Simulation summary

At the HSE06+D3 level, PF3 [Cm] shows an E_f of -2.4 eV/atom. According to r²SCAN, Y2Tc3Ru [P63/mmc] has an E_f of -0.2 eV/atom. At the GGA-PBEsol level, ordered Tc2Ge0.5Si0.5 [P4/mmm] shows an E_f of -0.3 eV/atom. According to r²SCAN, RaTcO3 [R-3m] has an E_f of -2.3 eV/atom. According to r²SCAN+U, TaVO4 [I41/a] has an E_f of -3.0 eV/atom. At the r²SCAN+U level, FeTi3Nb2O12 [Cmmm] shows an E_f of -3.0 eV/atom. According to r²SCAN+rVV10, K2MnV2O7 [C2/c] has an E_f of -2.5 eV/atom. At the r²SCAN level, cristobalite-type PON [I212121] shows an E_f of -1.3 eV/atom. In experiments on PON (alloy, I-42d), the formation enthalpy is -371.7 kJ/mol (298 K, high-temperature solution calorimetry in sodium molybdate melt). According to GGA-PBEsol, PbTa2O6 [Pnma] has an E_f of -2.6 eV/atom. According to r²SCAN, NiGa12O19 [C2/m] has an E_f of -2.0 eV/atom. At the r²SCAN level, Mg2Mn3O8 [C2/m] shows an E_f of -2.4 eV/atom. According to GGA-PBEsol, Ti6CoBi2 [P-62m] has an E_f of -0.3 eV/atom. According to optB86b-vdW, KPt2O3 [R-3m] has an E_f of -0.8 eV/atom. At the r²SCAN level, LiCuFeSnS4 [I-4] shows an E_f of -0.7 eV/atom. At the r²SCAN level, SrCuBS4 [I-4] shows an E_f of -0.9 eV/atom. According to r²SCAN, AgGa2Si2AsP4 [C2] has an E_f of -0.3 eV/atom.